{"compound": "La-Ga-Al-Sn compound La2GaAl2Sn", "space_group": "P-6m2", "method": "HSE06 hybrid DFT", "density of states within about 0.2 eV of the Fermi level [states/eV per atom]": 0.338}
{"compound": "Na2HI", "space_group": "P4/mmm", "method": "HSE06 hybrid DFT", "formation energy [eV/atom]": -0.64}
{"compound": "CdGe4Se5", "space_group": "I4/mmm", "method": "HSE06 hybrid DFT", "formation energy [eV/atom]": -0.24}
{"compound": "SrB2O4", "space_group": "Cccm", "system": "on the lattice of CaB2O4", "method": "SCAN", "electron effective mass [m_e]": 0.90}
{"compound": "BeCd4S5 (beryllium cadmium sulfide)", "space_group": "R3m", "method": "r2SCAN meta-GGA", "formation energy [eV/atom]": -0.79}
{"compound": "V-Mn-Pd compound V2MnPd9", "space_group": "P4/mmm", "system": "at the lattice parameters of Nb2MnPd9", "method": "r2SCAN meta-GGA", "mean distance to the nearest neighbour [Å]": 2.728, "mean distance from the V site to its 12 nearest neighbours [Å]": 2.765}
{"compound": "Ba2PbTeO6", "space_group": "C2/m", "method": "TASK", "remark": "doubtful", "electron effective mass [m_e]": 0.42}
{"compound": "Ir-Ni-Ru compound Ir6NiRu", "space_group": "Cmmm", "system": "+2.4% (001) biaxial strain", "method": "DFT (PBEsol)", "volume [Å³/atom]": 14.1}
{"compound": "L10 CoPt", "space_group": "P4/mmm", "method": "OFR2", "magnetic moment [μB/atom]": 1.11, "expt.": "net moment 1.2 μB/atom"}
{"compound": "V2O5 (vanadium oxide)", "space_group": "P-1", "method": "HSE06+D3", "lattice constant a [Å]": 4.943, "lattice constant b [Å]": 4.928, "lattice constant c [Å]": 5.077, "density [g/cm³]": 3.122, "mean distance to the nearest neighbour [Å]": 1.680, "expt.": "V2O5 (Pmmn): density 3.357 g/cm³"}
{"compound": "AgAlGeS4", "space_group": "I-4", "method": "r2SCAN meta-GGA", "remark": "doubtful", "electron effective mass [m_e]": 1.15}
{"compound": "PdSi2 (palladium silicide)", "space_group": "C2/m", "method": "HSE06 hybrid DFT", "density of states within about 0.2 eV of the Fermi level [states/eV per atom]": 0.205}